First-principles data

CuZn<sub>2</sub>AlS<sub>4</sub> (I-42m); r²SCANh; net magnetization 0.00 Bohr magnetons per atom
In<sub>11</sub>S<sub>16</sub> (P-4m2); r²SCAN+rVV10; E<sub>form</sub> -0.75 eV/atom
Rb<sub>3</sub>PdO<sub>2</sub> (Pnnm), temperature: 300; Boltzmann equation in the hybrid HSE06; average phonon broadening relative to mode frequency at room temperature from the BTE with the HSE06 hybrid functional 13.87 %
Ba4SbCl5 (Immm), gap: own, wavelength: 2000, thickness: 500; r²SCAN with independent particles and HSEsol's gap, where absorption reaches 1 per μm; photon energy at which the absorption coefficient reaches 1 μm⁻¹ 1.84 eV
HfZrTi<sub>2</sub>Sb<sub>2</sub> (I4mm), (001) slab; r²SCAN; surface energy per unit area 1.37 J m⁻²
Na4ZnP2 (R-3m); r²SCAN+rVV10; BTE-calculated LTC along the a axis at room temperature using r2SCAN 2.77 W m-1 K-1; b-axis κ<sub>l</sub> at room temperature obtained by solving the BTE with the r²SCAN functional 2.77 W m-1 K-1; lattice thermal conductivity along [001] at room temperature obtained by solving the BTE with r2SCAN force constants 2.19 W m-1 K-1; r2SCAN BTE mean free path Λ<sub>50</sub> at 50% thermal conductivity accumulation at room temperature 16.2 nm; isotopically pure average lattice thermal conductivity at room temperature (r2SCAN, BTE) 2.59 W m-1 K-1; relative weight of four-phonon processes in the scattering of heat-conducting phonons at room temperature (r2SCAN Boltzmann transport) 9.0 %
alpha-MnMoO4 (C2/m), temperature: 300; Boltzmann equation in PET-OMat, on a structure that the potential relaxed and DFT didn't; avg. phonon linewidth/frequency (300 K, BTE, ML potential) 8.00 %
La<sub>12</sub>Ni<sub>6</sub>Sb (Im-3), (110) slab, spin polarization neglected; r²SCAN (remark: perhaps lowered by a distortion); surface energy per unit area 0.76 J m⁻²
TbVO4 (I41/amd); r²SCAN; mass density 5.64 g/cm3; decomposition energy ΔE<sub>d</sub> (compound minus competing phases) -210 meV atom⁻¹
TlSc<sub>4</sub>N<sub>3</sub> (P6<sub>3</sub>/mmc); r²SCAN; E<sub>form</sub> -1.74 eV/atom
CaHo<sub>2</sub>ZrN<sub>4</sub> (I4/mmm); r²SCAN; cell volume per atom 13.7 A^3/atom
gamma-BaAlF5 (P21), (001) surface; r²SCAN+rVV10; surface energy per unit area 0.68 J m⁻²
Cu<sub>3</sub>InTe<sub>4</sub> (P-4m2), temperature: 300; HSE06 (remark: without scattering by electrons; metallic, and in good metals electrons carry most of the heat; the lattice part leaves out scattering by electrons, so may be too high); κ<sub>L</sub> along the highest-κ<sub>L</sub> direction (BTE, HSE06, 300 K) 4.00 W m-1 K-1; Tr(κ<sub>L</sub>)/3 of the isotope-pure crystal at room temperature from the phonon Boltzmann equation with HSE06 3.49 W m-1 K-1; lattice contribution to the a-axis thermal conductivity at room temperature (HSE06 + BTE) 4.00 W m-1 K-1; bb component of the lattice thermal conductivity tensor at room temperature (BTE with HSE06 force constants) 4.00 W m-1 K-1; κ<sub>L</sub>,c (300 K, BTE, HSE06) 2.34 W m-1 K-1
spinel CdIn<sub>2</sub>S<sub>4</sub>, (311) slab; r²SCAN; surface energy per unit area 0.54 J m⁻²
Bi<sub>2</sub>In<sub>4</sub>Se<sub>9</sub> (P-3c1), temperature: 300, bands: hse06, carriers: electrons, doping: 19; strained cells' stresses (r²SCAN); longitudinal elastic modulus (AMSET input) 88 GPa
In<sub>4</sub>Se<sub>3</sub> (Pnnm), temperature: 300; Boltzmann equation in PBEsol; directionally averaged lattice thermal conductivity κ<sub>l</sub> at room temperature from the phonon BTE with PBEsol force constants 0.64 W m-1 K-1; phonon thermal conductivity κ<sub>ph</sub> in the direction where it is lowest, from the Boltzmann equation with the PBEsol functional at room temperature 0.45 W m-1 K-1; lattice thermal conductivity anisotropy κ<sub>max</sub>/κ<sub>min</sub> at room temperature (PBEsol, BTE) 2.07; PBEsol-BTE average phonon linewidth normalized by frequency at room temperature 4.40 %; relative contribution of phonon coherences to the lattice thermal conductivity at room temperature (BTE, PBEsol) 20.00 %; vs expt.: thermal conductivity = 0.84 W/(m K) (polycrystal, 323 K, less the electrons' part, laser flash)
HfNbP (Pnma); r²SCAN; E<sub>form</sub> -1.13 eV/atom
Sn4SbSe7 (Cm), element: Sn; r²SCAN+rVV10; range of ¹¹⁹Sn Mössbauer isomer shifts across sites 1.74 mm/s; ¹¹⁹Sn quadrupole splitting 0.86 mm/s
Cd<sub>4</sub>B<sub>6</sub>O<sub>13</sub> (I-43m); r²SCAN+rVV10; cell volume per atom 10.3 A^3/atom
MnTi<sub>2</sub>S<sub>6</sub> (P-3m1); r²SCAN+rVV10 (remark: the magnetic order is undecided); net magnetization 0.33 Bohr magnetons per atom
Ti<sub>2</sub>NbC (C2/m); r²SCAN with the coupling to phonons; linear specific heat coefficient γ<sub>el</sub> (r2SCAN, incl. any SOC correction) 12.40 mJ/(mol K²)
Ho3Tm2S6 (C2/m), (131) surface; r²SCAN; surface energy per unit area 0.67 J m⁻²
CuNi<sub>2</sub>TeO<sub>6</sub> (P1); Boltzmann equation in the hybrid HSE06 (remark: without scattering by spins); HSE06 Boltzmann-transport lattice thermal conductivity anisotropy (highest/lowest direction) at room temperature 1.43; lattice thermal conductivity along the least conductive direction at room temperature (BTE, HSE06) 5.99 W m-1 K-1; average lattice thermal conductivity at room temperature (HSE06) 7.51 W m-1 K-1
Mg<sub>3</sub>MoN<sub>4</sub> (Pmn2<sub>1</sub>), temperature: 300, mass of: Mg, mass: 65.4; Boltzmann equation in r²SCAN, with Mg's mass set to 65.4; Tr(κ<sub>ph</sub>)/3 at room temperature from the phonon Boltzmann equation at the r2SCAN level, with one atomic species assigned a different mass 31.66 W m-1 K-1; lattice thermal conductivity along the most conductive direction at room temperature (BTE, r2SCAN, atomic mass of one element changed) 33.84 W m-1 K-1; r2SCAN BTE phonon thermal conductivity κ<sub>ph</sub> in the direction of poorest heat conduction at room temperature, with one element assigned a different mass 28.48 W m-1 K-1; r2SCAN-BTE phonon thermal conductivity anisotropy factor (highest/lowest direction) at room temperature after changing the atomic mass of one element 1.19; mean phonon thermal conductivity of the isotopically pure crystal at room temperature from the Boltzmann transport equation in r2SCAN, with the mass of one element altered 34.82 W m-1 K-1; r²SCAN BTE mode-averaged phonon linewidth normalized by frequency at room temperature with mass substitution on one element 1.07 %
Y<sub>4</sub>MnS<sub>7</sub> (Cm), anion: S; r²SCAN; energy change on hydrolysis to give H<sub>2</sub>S -0.61 eV per H₂O
LiRhHfO4 (Imma); HSE06; E<sub>form</sub> -2.32 eV/atom
Al<sub>4</sub>V<sub>2</sub>O<sub>9</sub> (P-3c1); r²SCAN+U with the gap of HSE06, with independent particles; extinction coefficient k of the film at 193 nm 0.23; film RI at 193 nm 2.10
CaZn<sub>2</sub>Ge<sub>2</sub> (I4/mmm); r²SCAN; E<sub>form</sub> -0.37 eV/atom
CdAlAsSe (R3m); r²SCAN+rVV10; elastic shear modulus 28 GPa; elastic modulus 73 GPa
La<sub>3</sub>MoO<sub>7</sub> (Pmn2<sub>1</sub>); r²SCAN+U; E<sub>form</sub> -3.31 eV/atom
LiCu<sub>2</sub>SbS<sub>4</sub> (I-42m); HSE06; E<sub>form</sub> -0.54 eV/atom
Zr3TlN (Pm-3m), (111) surface; r²SCAN; surface energy per unit area 1.60 J m⁻²